Simulation summary

- germanium carbide (GeC) in P3m1, #156: DFT-HSE06 cell volume per atom 11.9 A^3/atom
- niobium diselenide (NbSe₂) in P6₃mc, #186: r2SCAN+D3(BJ) cell volume per atom 21.8 A^3/atom [expt.: NbSe2 (P-6m2): volume = 21.56 Å³/atom (diffraction)]
- C4 Nb2 Ti1 W1 in P3m1, #156: HSEsol+SOC cell volume per atom 12.3 A^3/atom
- Ag1 In2 Li1 Se8 Sn2 in Imm2, #44: DFT-PBEsol cell volume per atom 25.3 A^3/atom
- Rb2CaMgSb2 in P-4m2: DFT-r2SCAN cell volume per atom 37.5 A^3/atom
- Mo1 Si2 Ta5 in P4̄m2, #115: DFT-PBEsol cell volume per atom 16.0 A^3/atom
- Ag1 Se1 Te1 Y1 in R3̄m, #166: DFT-PBEsol cell volume per atom 26.1 A^3/atom
- Ge1 Pt1 Si1 Ti2 in I4/m, #87: N12 cell volume per atom 14.8 A^3/atom
- Au2 Ge1 S2 Se2 Sr1 in C2, #5: DFT-PBEsol cell volume per atom 24.7 A^3/atom
- Ca1 P2 Sr1 Zn1 in Cmc2₁, #36: DFT-PBEsol cell volume per atom 22.6 A^3/atom
- F6 Rb1 Ru1 Tl1 in F4̄3m, #216: DFT-r2SCAN cell volume per atom 17.3 A^3/atom
- NpCuSbO in P4/nmm: MACE-MPA-0 (machine-learned potential) cell volume per atom 18.4 A^3/atom
- Fe2 Se2 Tl1 in I4/mmm, #139: DFT-PBEsol cell volume per atom 19.6 A^3/atom
- In1 Sb1 Se2 Te1 in P3m1, #156: vdW-DF3-opt2 cell volume per atom 28.2 A^3/atom
- Ge1 Li1 Nb1 Ru1 in F4̄3m, #216: DFT (LDA) cell volume per atom 13.5 A^3/atom
- C6 Ta3 Ti2 W1 in P3̄m1, #164, uniaxial strain ε = +1% along [112̄0]: DFT-PBEsol cell volume per atom 10.5 A^3/atom
- ordered GeSe₀.₅Te₀.₅ in Cm, #8: DFT-r2SCAN cell volume per atom 25.8 A^3/atom
- MoNi7 in P-6m2, -0.5% biaxial strain in the (0001) plane: PET-OMat-S (machine-learned potential) cell volume per atom 11.2 A^3/atom
- C₂H₁₀N₂O₅ in P2₁2₁2, #18, at 2 gigapascals: r2SCAN+D3(BJ) cell volume per atom 7.4 A^3/atom [expt.: C2H10N2O5 (P21212) at ambient pressure: volume = 8.27 Å³/atom (diffraction)]
- C5 Ta1 Ti4 in I4/m, #87: r2SCAN+SOC cell volume per atom 10.3 A^3/atom
- Ag3 Pt1 in P6₃/mmc, #194, unrelaxed symmetry: Cmcm: DFT-PBEsol cell volume per atom 17.7 A^3/atom
- Co1 Ti4 Zr1 in P4/mmm, #123: DFT-r2SCAN cell volume per atom 16.8 A^3/atom
- Mo2 Re1 S4 Se2 in Cm, #8, at 2 gigapascals: rev-vdW-DF2 cell volume per atom 17.9 A^3/atom
- CsCl-type IrAl, uniaxial strain ε = +2% along [110]: DFT (LDA) cell volume per atom 13.2 A^3/atom